First-principles data

CeLaTe$_6$ in #38, 2D sheet, N = 2 layers | PBE+D3(BJ) (remark: doubtful) | density of states within about 0.2 eV of the Fermi level: 0.693 states/eV per atom | spin polarisation near the Fermi level: 54.70 %
Ti$_3$NbCN$_3$ in #160, (11$\bar{2}$0) facet, film 4.5 angstroms in thickness | r2SCAN | density of states within about 0.2 eV of the Fermi level: 0.460 states/eV per atom
NiSi$_2$ in #225, (111) facet, film 12.4 angstroms in thickness | rev-vdW-DF2 | density of states within about 0.2 eV of the Fermi level: 0.306 states/eV per atom
CuAl2-type FeSn$_2$ | PBEsol (remark: not the ground state) | density of states within about 0.2 eV of the Fermi level: 0.535 states/eV per atom | spin polarisation near the Fermi level: -25.45 % | largest spin moment on one atom: 1.576 μB; vs measured: ordered moment 1.7 μB (for Fe, at 5 K)
Ag$_2$CuSb in #31, (100) facet, film 9.2 angstroms in thickness | PBE+D4 | density of states within about 0.2 eV of the Fermi level: 0.183 states/eV per atom
Ca$_2$SnGe in #38 | r2SCAN | density of states within about 0.2 eV of the Fermi level: 0.421 states/eV per atom | mean Fermi velocity: 4.125 10⁵ m/s
CrB-type ZrNi, (001) facet, film 8.1 angstroms in thickness | revPBE | density of states within about 0.2 eV of the Fermi level: 0.944 states/eV per atom
Y2AlSnGe2 in C2/m, (100) surface, 15.6 Å film | AM05 | density of states within about 0.2 eV of the Fermi level: 0.436 states/eV per atom
InGaPSb in #160 | PBE | density of states within about 0.2 eV of the Fermi level: 0.153 states/eV per atom | mean Fermi velocity: 3.629 10⁵ m/s
AgCu in #166, (11$\bar{2}$0) facet, film 8.3 angstroms in thickness | r2SCAN | density of states within about 0.2 eV of the Fermi level: 0.312 states/eV per atom
L12 PtCu$_3$, (111) facet, film 6.5 angstroms in thickness | r2SCAN (remark: doubtful) | density of states within about 0.2 eV of the Fermi level: 0.390 states/eV per atom
TaW$_2$ in #69 | PBE | density of states within about 0.2 eV of the Fermi level: 0.452 states/eV per atom | mean Fermi velocity: 7.451 10⁵ m/s
HfTaSe$_4$ in #12, 2D sheet, N = 2 layers | r2SCAN+SOC | density of states within about 0.2 eV of the Fermi level: 0.367 states/eV per atom
Mo4Ag in Fmmm, (010) surface, 8.8 Å film | LDA | density of states within about 0.2 eV of the Fermi level: 0.868 states/eV per atom
ZrNbC$_2$ in #166, (11$\bar{2}$0) facet, film 9.6 angstroms in thickness | PBEsol | density of states within about 0.2 eV of the Fermi level: 0.372 states/eV per atom
hcp Cu in #194, (0001) facet, film 6.2 angstroms in thickness | PBEsol (remark: doubtful) | density of states within about 0.2 eV of the Fermi level: 0.354 states/eV per atom
Ti$_2$HgSn in #47, (110) facet, film 7.3 angstroms in thickness | revPBE | density of states within about 0.2 eV of the Fermi level: 1.321 states/eV per atom
LaNiBN in P4/nmm, (100) surface, 5.6 Å film | r2SCAN | density of states within about 0.2 eV of the Fermi level: 0.496 states/eV per atom
Co$_2$NiSi$_6$ in #139, (100) facet, film 3.8 angstroms in thickness | PBEsol (remark: doubtful: the cell's symmetry or starting geometry may have kept it from a lower structure) | density of states within about 0.2 eV of the Fermi level: 0.470 states/eV per atom
L12 PtNi$_3$ | r2SCAN | density of states within about 0.2 eV of the Fermi level: 1.203 states/eV per atom | spin polarisation near the Fermi level: -77.70 % | largest spin moment on one atom: 0.928 μB
MoGeSi in #107, (100) facet, film 6.6 angstroms in thickness | PBEsol | density of states within about 0.2 eV of the Fermi level: 0.767 states/eV per atom
CuGaTe2 in R-3m | r2SCAN | density of states within about 0.2 eV of the Fermi level: 0.584 states/eV per atom | mean Fermi velocity: 6.942 10⁵ m/s
Pt$_2$SnSi in #31 | PBEsol | density of states within about 0.2 eV of the Fermi level: 0.283 states/eV per atom
fcc Ru, (001) facet, film 16.9 angstroms in thickness | r2SCAN | density of states within about 0.2 eV of the Fermi level: 1.232 states/eV per atom